crystal, space group, system, theory, result, measured
LaPt, No. 63, -, "r²SCAN+rVV10, corrected for spin-orbit coupling", formation energy from the elements -1.2 eV/atom, "formation enthalpy = -199 kJ/mol (298 K, high temperature calorimetry)"
Li2ZnSnSe4, Pc, on the r2SCAN structure, G₀W₀@PBE, computed electronic band gap 2.9 eV, "band gap = 2.0 eV (powder, diffuse reflectance)"
ammonium chloride phase III, -, -, r²SCAN+rVV10, compression modulus 29 GPa, "NH4Cl (solid, Pm-3m): bulk modulus = 17.8 GPa (single crystal, 298 K, from single-crystal elastic constants, cubic)"
zirconium silicon sulfide, No. 129, at the r2SCAN geometry, RPA, compression modulus 141 GPa, "bulk modulus = 141 GPa (tetragonal PbFCl-type, high-pressure synchrotron XRD)"